When HfVN2 (P-6m2, hexagonal) is calculated with PET-OMat-S (machine-learned potential), the elastic stiffness c44 is 82.33 GPa, the ν_VRH is 0.304, the polycrystalline longitudinal sound velocity is 6.413 km/s, the transverse wave speed c_T in a polycrystalline solid is 3.406 km/s and the Debye temperature from elastic constants is 524.0 K.
When AuPd (P4/mmm, tetragonal) (in the AuCu lattice) is calculated with EAM (force field), the elastic stiffness c44 is 106.6 GPa, the ν_VRH is 0.402, the polycrystalline longitudinal sound velocity is 4.573 km/s, the transverse wave speed c_T in a polycrystalline solid is 1.854 km/s and the Debye temperature from elastic constants is 256.8 K.
We ran PET-OMat-S+D3(BJ) (machine-learned potential) on In2BPAs2 (I-4m2, tetragonal) and found that its elastic stiffness c44 is 40.30 GPa, its ν_VRH is 0.303, its empirical Vickers hardness estimate is 4.968 GPa, its polycrystalline longitudinal sound velocity is 4.691 km/s, its transverse wave speed c_T in a polycrystalline solid is 2.493 km/s and its Debye temperature from elastic constants is 295.9 K.
When HfWN2 (P-6m2) is calculated with PET-OMAD-S (machine-learned potential), the elastic stiffness c44 is 151.5 GPa, the ν_VRH is 0.303, the polycrystalline longitudinal sound velocity is 5.528 km/s, the transverse wave speed c_T in a polycrystalline solid is 2.940 km/s and the Debye temperature from elastic constants is 445.1 K.
When Ca2PH (P3m1, trigonal) is calculated with PET-OMat-S (machine-learned potential), the elastic stiffness c44 is 3.73 GPa, the ν_VRH is 0.358, the polycrystalline longitudinal sound velocity is 4.522 km/s, the transverse wave speed c_T in a polycrystalline solid is 2.125 km/s and the Debye temperature from elastic constants is 244.6 K.
We ran PET-OMat-S (machine-learned potential) on CdHgSTe (P3m1) and found that its elastic stiffness c44 is 7.21 GPa, its ν_VRH is 0.394, its polycrystalline longitudinal sound velocity is 2.867 km/s, its transverse wave speed c_T in a polycrystalline solid is 1.200 km/s and its Debye temperature from elastic constants is 127.8 K.
We ran MACE-MPA-0 (machine-learned potential) on Au4SrP2 (R-3m, rhombohedral) and found that its elastic stiffness c44 is 11.13 GPa, its ν_VRH is 0.434, its polycrystalline longitudinal sound velocity is 2.712 km/s, its transverse wave speed c_T in a polycrystalline solid is 0.923 km/s and its Debye temperature from elastic constants is 114.3 K.
We ran GFN1-xTB (tight binding) on hcp Rh (P63/mmc) and found that its elastic stiffness c44 is 15.53 GPa, its ν_VRH is 0.404, its polycrystalline longitudinal sound velocity is 4.526 km/s, its transverse wave speed c_T in a polycrystalline solid is 1.815 km/s and its Debye temperature from elastic constants is 251.7 K. When Rh (Fm-3m) is measured, the Poisson's ratio is 0.27, the longitudinal speed of sound is 6190 m/s, the transverse speed of sound is 3.64 km/s and the Debye temperature is 528.6 K (polycrystal, calorimetric, adiabatic calorimetry at 1.4-4.2 K).
We ran PET-OMat-S (machine-learned potential) on LaAgLi (P-6m2, hexagonal) and found that its elastic stiffness c44 is 14.88 GPa, its ν_VRH is 0.377, its polycrystalline longitudinal sound velocity is 2.964 km/s, its transverse wave speed c_T in a polycrystalline solid is 1.319 km/s and its Debye temperature from elastic constants is 151.9 K.
We ran PET-OMat-S (machine-learned potential) on Hf2W2CN3 (P-6m2, hexagonal) and found that its elastic stiffness c44 is 156.8 GPa.
We ran PET-OMat-S (machine-learned potential) on Hg3S2Se (I-4m2, tetragonal) (in the Cd3S2Se lattice) and found that its elastic stiffness c44 is 22.75 GPa, its ν_VRH is 0.371, its polycrystalline longitudinal sound velocity is 3.126 km/s, its transverse wave speed c_T in a polycrystalline solid is 1.415 km/s and its Debye temperature from elastic constants is 157.6 K.
When LiAgH2 (R-3m, rhombohedral) is calculated with DFT (LDA), the elastic stiffness c44 is 33.37 GPa.
When Na2Zn2SiSe (P4mm) is calculated with PET-OMAD-S (machine-learned potential), the elastic stiffness c44 is 5.62 GPa.
When face-centered cubic iridium is calculated with DFT-r2SCAN, the elastic stiffness c44 is 274.9 GPa. In experiments on it, the C44 is 270 GPa (0 K).
When FePtCo6 (P4/mmm, tetragonal) is calculated with MACE-MPA-0 (machine-learned potential), the elastic stiffness c44 is 124.7 GPa.
We ran DFT-PBE on ordered AlAs0.75P0.25 (P-43m, cubic) and found that its elastic stiffness c44 is 53.38 GPa, its ν_VRH is 0.254, its empirical Vickers hardness estimate is 6.289 GPa, its polycrystalline longitudinal sound velocity is 6.185 km/s, its transverse wave speed c_T in a polycrystalline solid is 3.550 km/s and its Debye temperature from elastic constants is 413.8 K.
We ran DFT-PBE on GaAlNP (R3m) and found that its elastic stiffness c44 is 52.44 GPa.
When LuCeSn6 (P4/mmm, tetragonal) is calculated with SevenNet-0 (machine-learned potential), the elastic stiffness c44 is 12.00 GPa.
We ran revTPSS on face-centered cubic gold and found that its elastic stiffness c44 is 45.27 GPa. When it is measured, the C44 is 42 GPa (cubic, single crystal, 296.5 K).
We ran PET-OMAD-S (machine-learned potential) on Sc2Cd2CP2 (P-6m2, hexagonal) and found that its elastic stiffness c44 is 40.60 GPa.
When IrRhAg6 (P-6m2) is calculated with PET-OMAD-S (machine-learned potential), the elastic stiffness c44 is 46.20 GPa, the ν_VRH is 0.347, the polycrystalline longitudinal sound velocity is 4.176 km/s, the transverse wave speed c_T in a polycrystalline solid is 2.022 km/s and the Debye temperature from elastic constants is 269.3 K.
When LaZn (Pm-3m, cubic) is calculated with DFT (LDA), the elastic stiffness c44 is 41.48 GPa, the ν_VRH is 0.299, the polycrystalline longitudinal sound velocity is 3.690 km/s, the transverse wave speed c_T in a polycrystalline solid is 1.974 km/s and the Debye temperature from elastic constants is 227.2 K.
When alpha-chromium is calculated with DFT-r2SCAN (remark: doubtful), the elastic stiffness c44 is 113.0 GPa, the ν_VRH is 0.283, the polycrystalline longitudinal sound velocity is 7.837 km/s, the transverse wave speed c_T in a polycrystalline solid is 4.311 km/s and the Debye temperature from elastic constants is 637.0 K. In experiments on Cr (Im-3m), the C44 is 99 GPa (bcc, 298 K), the Poisson's ratio is 0.21 (isotropic), the longitudinal speed of sound is 6.61 km/s, the transverse speed of sound is 4.005 km/s (polycrystal, 293 K) and the Debye temperature is 630 K (low-temperature value).
When HfCr2N3 (I4/mmm, tetragonal) is calculated with MACE-MPA-0 (machine-learned potential), the elastic stiffness c44 is 43.77 GPa, the ν_VRH is 0.343, the polycrystalline longitudinal sound velocity is 5.421 km/s, the transverse wave speed c_T in a polycrystalline solid is 2.650 km/s and the Debye temperature from elastic constants is 409.4 K.